First-principles data

Calculations on PbSeO$_{3}$ (lead selenite) (space group P2$_{1}$/m, monoclinic) (-0.5% [100] uniaxial strain) with rev-vdW-DF2 yield an a of 4.500 angstrom, a cell parameter along the b axis of 5.574 angstrom, a unit cell dimension c of 6.622 angstrom, a crystallographic density D$_{x}$ of 6.970 g/cm^3, an average nearest-neighbor distance of 1.892 angstrom and a shortest center-to-vertex distance in the Se coordination polyhedron of 1.720 angstrom. When PbSeO3 (P21/m) is measured, a = 4.544, b = 5.514, c = 6.634 Å (single crystal, single-crystal X-ray diffraction, on the paper's own axes). When unstrained PbSeO3 (monoclinic, P21/m) is measured, the density is 7 g/cm³ (298 K). With r2SCAN, we obtain for ZrN (zirconium mononitride) (space group P6$_{3}$/mmc, hexagonal) ((11$\bar{2}$0) biaxial strain, ε = -1%) an a of 3.168 angstrom, a unit cell dimension c of 5.433 angstrom, a crystallographic density D$_{x}$ of 7.346 g/cm^3, an average nearest-neighbor distance of 2.270 angstrom, a shortest center-to-vertex distance in the Zr coordination polyhedron of 2.270 angstrom and a largest Zr–ligand distance in the first coordination shell of 2.291 angstrom. Experimentally, unstrained ZrN (phase not stated) has a density of 7.09 g/cm³ (cubic). Calculations on ordered WSe$_{1.75}$Te$_{0.25}$ (space group P3m1, trigonal) with PBE+D3(BJ) yield an a of 3.307 angstrom, a unit cell dimension c of 25.82 angstrom, a crystallographic density D$_{x}$ of 9.614 g/cm^3, an average nearest-neighbor distance of 2.553 angstrom, a shortest center-to-vertex distance in the Se coordination polyhedron of 2.533 angstrom and a largest Se–ligand distance in the first coordination shell of 2.541 angstrom. Calculations on Sb$_{3}$GaP$_{4}$ (space group Cm, monoclinic) with PBEsol (remark: doubtful) yield an a of 13.46 angstrom.